Simulation summary

We ran GGA-PBE on I₆K₄Sn (Pbam) and found that its direction-averaged hole mass mh (harmonic mean) is 2.039 mₑ.
When BrI₂P₃Zn₆ (P31m) is calculated with LDA, the direction-averaged hole mass mh (harmonic mean) is 0.246 mₑ and the energy relative to the composition-weighted average of Zn₂PI and Zn₂PBr in their P3m1 forms is -1.893 meV atom⁻¹.
We ran GGA-PBEsol on the (1 0 0) facet of rubidium germanium trichloride (P2₁/m) (d_slab = 5.5 Å) and found that its average nearest-neighbor distance is 2.509 angstrom, its slab thickness between the outermost nuclei is 3.152 angstrom and its shortest interatomic contact is 2.308 angstrom.
When the (0 0 1) facet of PtSSi (P2₁3) (d_slab = 11.7 Å) is calculated with HSE06@PBE, the VBM depth below vacuum is 6.02 eV.
We ran HSE06 on alpha-quartz GeO2 (P3121) and found that its theoretical bandgap is 5.10 eV. As measured, it has a band gap of 6.6 eV (hexagonal, quartz type).
We ran WC on the (010) surface of W2MoSi6 (Immm) (7.9 Å film) and found that its DOS near EF (about ±0.2 eV) is 0.547 states/eV per atom.
When fluorite-type AuGa₂ is calculated with GGA-PBEsol (remark: doubtful: it includes the strain energy of another functional's geometry), the E_form is -0.23 eV atom⁻¹.
We ran PET-OMat-S (machine-learned potential) on Au₄Pd (C2/m) and found that its E_form is -0.08 eV atom⁻¹.
When a neutral Ti vacancy (site 2 of 2) in BaSrTi2O6 (Cm) (30-atom cell, from the pure elements) is calculated with MACE-MPA-0+D3(BJ) (machine-learned potential), the defect formation energy is 14.15 eV.
When Mg2PtSi (P63/mmc) is calculated with GGA-PBEsol, the DOS near EF (about ±0.2 eV) is 0.239 states/eV per atom.
We ran GGA-PBEsol on AlGaSb₂ (Cm) and found that its CBM effective mass is 0.05 mₑ.
When NiIrGe (P4/nmm) is calculated with PET-OMat-S (machine-learned potential), the E_form is -0.16 eV atom⁻¹.
When substitutional N in carbon (Fmmm) (1/48 substitution) is calculated with PBE+rVV10L (remark: doubtful), the total spin magnetic moment of the cell is 0.222 Bohr magnetons and the maximum local spin moment is 0.019 Bohr magnetons.
When the (0 1 0) facet of FeB-type titanium monosilicide (Pnma) (d_slab = 5.5 Å) is calculated with PET-MAD-S 1.6 (machine-learned potential), the surface formation energy is 2.05 J/m^2.
We ran LDA on the (0 1 0) facet of Si₄TiZr (Amm2) (d_slab = 3.6 Å) and found that its work function φ is 4.52 eV.
We ran GGA-PBE on the (1 0 0) facet of aluminium antimonide (I-4m2) (d_slab = 21.7 Å) and found that its DOS near EF (about ±0.2 eV) is 0.349 states/eV per atom.
We ran optB88-vdW on a neutral Nb vacancy in NbSi₆Ta₂ (C222) (pure-element reservoirs, 36-atom supercell) (remark: doubtful: it includes the strain energy of another functional's geometry) and found that its defect formation energy is 3.31 eV.
When the (10-10) facet of CInNbSc (P6₃mc) (d_slab = 8.4 Å) is calculated with GGA-PBEsol, the DOS near EF (about ±0.2 eV) is 0.773 states/eV per atom.
We ran GGA-PBE on the (0001) surface of In2S3 (R-3c) (8.9 Å film) and found that its electron affinity is 5.06 eV.
When C₂N₄Nb₃Ta₃ (C2) is calculated with GGA-PBE, the atomic volume is 11.8 Å3/atom.
When magnesium metavanadate (C2/m) is calculated with GGA-PBEsol, the shortest interatomic contact is 1.632 angstrom.
When Sc₂Se₂Te (I-4m2) is calculated with GGA-PBEsol (remark: doubtful: the gap is so narrow that the bands may be crossed or inverted), the theoretical bandgap is 0.06 eV.
When the (110) surface of zinc-blende AlP (F-43m) (7.7 Å film) is calculated with GGA-PBEsol, the electron affinity is 4.48 eV.
We ran r²SCAN on GePdTi (P-62m) and found that its atomic volume is 15.6 Å3/atom. When it is measured, the volume is 15.52 Å³/atom (293 K, diffraction).